Calculations on WGeSi (P4/mmm, #123) with LAK yield a volume of 14.4 Å³/atom.

With LDA, we obtain for MnHgSe2 (R-3m, #166) a volume of 20.7 Å³/atom.

With vdW-DF3-opt1, we obtain for lithium oxide (Pnma, #62) (+2.4% (001) biaxial strain) a volume of 7.9 Å³/atom. As measured, unstrained Li2O (Fm-3m) has a volume of 8.26 Å³/atom (diffraction).

Calculations on Al3BP4 (R3m, #160) with r2SCAN yield a volume of 18.4 Å³/atom.

With PBEsol, we obtain for In3AlAs2Sb2 (Pmm2, #25) a volume of 29.9 Å³/atom.

Calculations on Cu3BiTe4 (C2/m, #12) with HISS yield a volume of 25.1 Å³/atom.

With optB88-vdW, we obtain for BeZnS2 (P-4m2, #115) (+3% strain applied along the [001] axis) a volume of 17.3 Å³/atom.

With PBEsol, we obtain for BeCN2 (I-4m2, #119) (+3% (001) biaxial strain) a volume of 9.9 Å³/atom.